Calculated properties

## cubic perovskite SnCaO3
revPBE results
cell volume per atom: 13.6 Å³/atom
experiment: volume 12.28 Å³/atom (diffraction)

## VRuCN (P3m1)
r²SCAN results
electronic DOS in a window of about ±0.4 eV centered on the Fermi energy: 0.528 states/eV per atom

## Nb2W3 (Fmmm)
MACE-MPA-0 (machine-learned potential) results
shear modulus (VRH average): 104.1 GPa
isotropic Young's modulus in the Voigt–Reuss–Hill (VRH) scheme: 279.4 GPa
Hill-averaged Poisson ratio: 0.342
polycrystalline longitudinal sound velocity: 5.455 km/s
transverse sound velocity vt of the polycrystalline aggregate: 2.676 km/s
elastic-constant Debye temperature TD: 349.1 K

## ZnGeN2 (P21/c), (010) surface, 6.4 Å film
PBEsol results
electron affinity (EA): 4.38 eV

## GeCo(110) slab (Pm-3m), slab thickness = 4.1 Å
PBE results
electronic DOS in a window of about ±0.2 eV centered on the Fermi energy: 0.998 states/eV per atom
spin polarization ratio near the Fermi energy: -45.41 %
largest local magnetic moment (spin contribution): 0.674 Bohr magnetons

## W2TaSi6 (C2/m)
PBEsol results
remark: without LO-TO splitting
highest phonon wavenumber at q = 0 (without LO–TO splitting): 419 1/cm

## Sb4Se3Te3 (C2/m), sheet, 1 layer
r²SCAN+D3(BJ) results
IP: 5.24 eV

## In3P2As(100) slab (Imm2), slab thickness = 4.2 Å
PBEsol results
surface energy: 0.53 J m⁻²